Calculated properties

1. BiIn2Cu3 (Amm2), 5 GPa: DFT-PBEsol near-Fermi-level density of states (DOS, window half-width ≈ 0.2 eV) 0.326 states/eV per atom
2. In3AgHf4 (I4/mmm), biaxial ε∥ = +3%, (100) plane: DFT (LDA) near-Fermi-level density of states (DOS, window half-width ≈ 0.2 eV) 0.807 states/eV per atom
3. CdV5C2 (Immm): DFT-HSE06 near-Fermi-level density of states (DOS, window half-width ≈ 0.2 eV) 0.374 states/eV per atom
4. Sc2FeAl4Ga2 (I4/mmm), on the lattice of Sc2FeAl4Si2: revTPSS near-Fermi-level density of states (DOS, window half-width ≈ 0.2 eV) 0.487 states/eV per atom
5. CuAuHf4C2 (P-6m2): DFT-r2SCAN near-Fermi-level density of states (DOS, window half-width ≈ 0.2 eV) 0.664 states/eV per atom
6. simple cubic BiBaO3, 8 GPa: DFT-r2SCAN near-Fermi-level density of states (DOS, window half-width ≈ 0.2 eV) 0.142 states/eV per atom
7. Fe2Y3B2N3 (I4/mmm), moments aligned ferromagnetically: optB86b-vdW near-Fermi-level density of states (DOS, window half-width ≈ 0.2 eV) 0.263 states/eV per atom, spin polarisation of the electronic states near the Fermi level -29.31 %, maximum local spin moment 1.367 μ_B
8. PtAg3 (I4/mmm): DFT-PBEsol near-Fermi-level density of states (DOS, window half-width ≈ 0.2 eV) 0.300 states/eV per atom, mean carrier speed at the Fermi energy 8.963 10⁵ m/s, Voigt–Reuss–Hill shear modulus 43.57 GPa, modulus of elasticity (Hill average) 119.4 GPa, c11 188.6 GPa, c12 130.2 GPa
9. NbZr (Pmm2): DFT-r2SCAN near-Fermi-level density of states (DOS, window half-width ≈ 0.2 eV) 1.562 states/eV per atom
10. TiTaRh5Pt (Pmm2): MS-B86bl near-Fermi-level density of states (DOS, window half-width ≈ 0.2 eV) 0.463 states/eV per atom
11. L12 SnPt3: r2SCAN-L near-Fermi-level density of states (DOS, window half-width ≈ 0.2 eV) 0.302 states/eV per atom, mean carrier speed at the Fermi energy 2.940 10⁵ m/s
12. CuRu2Ti3 (P-3m1), in the Ti3Co2Cu lattice: SCAN+rVV10 near-Fermi-level density of states (DOS, window half-width ≈ 0.2 eV) 0.510 states/eV per atom
13. FeNi (R-3m): DFT-PBEsol near-Fermi-level density of states (DOS, window half-width ≈ 0.2 eV) 0.896 states/eV per atom, mean carrier speed at the Fermi energy 3.502 10⁵ m/s, spin polarisation of the electronic states near the Fermi level -48.86 %, maximum local spin moment 2.441 μ_B, energy per atom referenced to the CsCl-type structure -94.95 meV/atom; vs measured: FeNi (alloy, Fm-3m): ordered moment = 2.6 μB (for Fe, neutron diffuse scattering)
14. Y4Po3Te (Pm-3m): MS2 near-Fermi-level density of states (DOS, window half-width ≈ 0.2 eV) 0.590 states/eV per atom
15. WAs2 (I4/mcm): rev-vdW-DF2 near-Fermi-level density of states (DOS, window half-width ≈ 0.2 eV) 0.614 states/eV per atom, Voigt–Reuss–Hill shear modulus 71.48 GPa, modulus of elasticity (Hill average) 185.9 GPa, c11 268.7 GPa, c12 69.66 GPa, c13 123.8 GPa
16. Co2Ta2Hf3 (C2/m): DFT-PBEsol near-Fermi-level density of states (DOS, window half-width ≈ 0.2 eV) 0.810 states/eV per atom
17. MnFe3 (P2/m): LDA (VWN) near-Fermi-level density of states (DOS, window half-width ≈ 0.2 eV) 1.156 states/eV per atom, mean carrier speed at the Fermi energy 2.570 10⁵ m/s, spin polarisation of the electronic states near the Fermi level 38.87 %, maximum local spin moment 2.092 μ_B
18. 1T-HfTe2: DFT (LDA) near-Fermi-level density of states (DOS, window half-width ≈ 0.2 eV) 0.316 states/eV per atom, mean carrier speed at the Fermi energy 5.624 10⁵ m/s
19. Sn4LaSr (P2/m): DFT-r2SCAN (remark: doubtful) near-Fermi-level density of states (DOS, window half-width ≈ 0.2 eV) 0.474 states/eV per atom
20. Pd2Ta (Immm): LAK near-Fermi-level density of states (DOS, window half-width ≈ 0.2 eV) 0.549 states/eV per atom, mean carrier speed at the Fermi energy 5.440 10⁵ m/s
21. Cr5Ta3 (Cmmm), +1.5% axial strain in the [010] direction: revTPSS near-Fermi-level density of states (DOS, window half-width ≈ 0.2 eV) 0.712 states/eV per atom
22. In2Pt2Mg3 (R-3m), in the Mg3Ni2In2 lattice: DFT-PBEsol near-Fermi-level density of states (DOS, window half-width ≈ 0.2 eV) 0.271 states/eV per atom, Voigt–Reuss–Hill shear modulus 35.93 GPa, modulus of elasticity (Hill average) 99.11 GPa, c11 238.6 GPa, c12 187.1 GPa, c13 67.07 GPa
23. Cr3Fe (Cmcm): DFT-PBEsol (remark: doubtful: the cells may be in different spin or electronic states, so their differences needn't come from the stated change) near-Fermi-level density of states (DOS, window half-width ≈ 0.2 eV) 1.151 states/eV per atom
24. InFe4Ti3 (P4/mmm): BLYP near-Fermi-level density of states (DOS, window half-width ≈ 0.2 eV) 0.547 states/eV per atom
25. TaZrS2Te2 (P3m1): WC near-Fermi-level density of states (DOS, window half-width ≈ 0.2 eV) 0.599 states/eV per atom
26. SnSe3 (P4/nmm): DFT-r2SCAN (remark: doubtful: it relaxed to a cell whose proportions differ from the given one's by over 8%) near-Fermi-level density of states (DOS, window half-width ≈ 0.2 eV) 0.324 states/eV per atom
27. Au2SnSb (P4/mmm), -0.8% uniaxial strain along [110]: PBEsol+D3 near-Fermi-level density of states (DOS, window half-width ≈ 0.2 eV) 0.443 states/eV per atom, mean carrier speed at the Fermi energy 11.46 10⁵ m/s
28. LaYMn2Al6 (Fm-3m): mBEEF near-Fermi-level density of states (DOS, window half-width ≈ 0.2 eV) 0.324 states/eV per atom
29. NiMg2Sr (Cmcm): DFT-PBEsol (remark: doubtful: the k-mesh, or the interpolation on it, may be too coarse) near-Fermi-level density of states (DOS, window half-width ≈ 0.2 eV) 0.672 states/eV per atom
30. Sn3AgAu3 (Cm), biaxial ε∥ = +0.5%, (100) plane: TM near-Fermi-level density of states (DOS, window half-width ≈ 0.2 eV) 0.361 states/eV per atom, mean biaxial stress (tension positive) 0.529 GPa
31. PtCo7 (Fmm2): DFT-PBEsol near-Fermi-level density of states (DOS, window half-width ≈ 0.2 eV) 0.838 states/eV per atom, spin polarisation of the electronic states near the Fermi level -63.50 %, maximum local spin moment 1.664 μ_B
32. PdMo5TiTa (Immm), in the TaTiNb5Pd lattice: MS-B86bl near-Fermi-level density of states (DOS, window half-width ≈ 0.2 eV) 1.091 states/eV per atom